With r2SCAN, we obtain for NaScSe<sub>2</sub> [Fd-3m, #227] a net magnetic moment μ of 0.0 μB/atom.
Calculations on Fe<sub>2</sub>O<sub>3</sub>(OH) [Pmc2<sub>1</sub>, #26] with r2SCAN+rVV10 yield a density of 4.56 g/cm3, a decomposition energy (negative if stable) of 40 meV/atom, a cohesive energy per atom of 4.80 eV/atom and a density of states at the Fermi level of 0.03 per eV per atom.
With r2SCAN, we obtain for SrGdCrO<sub>4</sub> [C2/m, #12] a density of 6.70 g/cm3, a decomposition energy (negative if stable) of 3 meV/atom and a cohesive energy per atom of 6.06 eV/atom.
When SmRu2Ge2 (I4/mmm) is measured, the volume is 17.88 Å³/atom (diffraction). With PBE, we obtain for SmRu<sub>2</sub>Ge<sub>2</sub> [I4/mmm, #139] a volume of 18 Å3/atom.
With HSE06, we obtain for Hf<sub>2</sub>Ta<sub>2</sub>O<sub>9</sub> [P1, #1] a ΔE<sub>f</sub> of -3.2 eV/atom.
With r2SCAN, we obtain for Ir<sub>3</sub>Pt<sub>2</sub>Cu<sub>3</sub> [P-6m2, #187] a ΔE<sub>f</sub> of 0.0 eV/atom.
Calculations on TiMoReB6 [R3m] (no spin) with r2SCAN yield a ΔE<sub>f</sub> of -0.6 eV/atom.
When Li2Si (C2/m) is measured, the density is 1.364 g/cm³. Calculations on Li2Si [R-3m] with r2SCAN yield a density of 1.38 g/cm3, a decomposition energy (negative if stable) of 35 meV/atom, a cohesive energy per atom of 2.84 eV/atom and a density of states at the Fermi level of 0.17 per eV per atom.
Calculations on Hg3ZnBr4 [C2/m] with r2SCAN+D4 yield a density of 7.02 g/cm3 and a decomposition energy (negative if stable) of 37 meV/atom.
With r2SCAN+U, we obtain for perovskite gadolinium chromite a highest magnetic moment on any atom of 6.85 μB, a J<sub>s</sub> of 0.00 T and an energy change from FM to the most stable non-FM ordering of -25 meV per magnetic atom.
Calculations on La<sub>4</sub>Sc<sub>3</sub>O<sub>10</sub> [I4/mmm, #139] with PBE yield a density of 5.85 g/cm3, a decomposition energy (negative if stable) of 151 meV/atom, a cohesive energy per atom of 6.84 eV/atom and a density of states at the Fermi level of 0.30 per eV per atom.
With r2SCAN+U, we obtain for Al<sub>3</sub>CrO<sub>6</sub> [Cmc2<sub>1</sub>, #36] a net magnetic moment μ of 0.0 μB/atom.
With r2SCAN+U, we obtain for BaMn<sub>3</sub>O<sub>4</sub> [P2<sub>1</sub>, #4] a ΔE<sub>f</sub> of -2.1 eV/atom.
Calculations on Rb<sub>2</sub>SnBr<sub>4</sub>Cl<sub>2</sub> [I4/mmm, #139] with HSEsol yield a volume of 32 Å3/atom.
With HSE06, we obtain for Zn<sub>2</sub>SnSe<sub>4</sub> [I-4, #82] a volume of 26 Å3/atom.
Calculations on K<sub>3</sub>Ag<sub>3</sub>Bi<sub>2</sub> [R-3m, #166] with r2SCAN with spin-orbit coupling yield a valence-band-edge spin splitting calculated with r²SCAN of 0.000 meV, a r2SCAN-calculated Rashba SOC parameter α of the VB edge of 0.00 eV Å, a r2SCAN spin splitting at the conduction band minimum of 0.000 meV, a r2SCAN Rashba coefficient α<sub>R</sub> at the CBM of 0.00 eV Å and a ΔE<sub>valley</sub> (VBM, r2SCAN) of 0.000 meV.
Calculations on YIr [Fm-3m, #225] with r2SCAN yield a net magnetic moment μ of 0.0 μB/atom.
Calculations on Lu2TeI2 [R-3m] with r2SCAN+rVV10 yield a ΔE<sub>f</sub> of -1.3 eV/atom.
Calculations on CoMoO(PO4) [C2/c] with HSE06 yield a volume of 12 Å3/atom.
Calculations on LaFe<sub>2</sub>Si<sub>2</sub> [I4/mmm, #139] with r2SCAN yield a density of 5.94 g/cm3 and a cohesive energy per atom of 5.00 eV/atom.
With PBE, we obtain for TmYb<sub>2</sub>NbO<sub>6</sub> [P2<sub>1</sub>/c, #14] a density of 8.93 g/cm3 and a decomposition energy (negative if stable) of -9 meV/atom.
With r2SCAN, we obtain for Ra<sub>2</sub>FeO<sub>4</sub> [C2/m, #12] (remark: the crystal is unstable) an energy cost of O<sub>2</sub> loss of 4.10 eV per molecule.
Calculations on TiCl3 [P-62c] with r2SCAN+rVV10 yield a highest magnetic moment on any atom of 0.56 μB, a J<sub>s</sub> of 0.00 T and an energy change from FM to the most stable non-FM ordering of -22 meV per magnetic atom.
Experimentally, Na3Hg (α, Na3As type, P63/mmc) has a density of 3.56 g/cm³ (307 K, X-ray density from lattice parameters). With PBE, we obtain for Na3Hg [Fm-3m] a density of 3.85 g/cm3, a decomposition energy (negative if stable) of 12 meV/atom, a cohesive energy per atom of 1.01 eV/atom and a density of states at the Fermi level of 0.42 per eV per atom.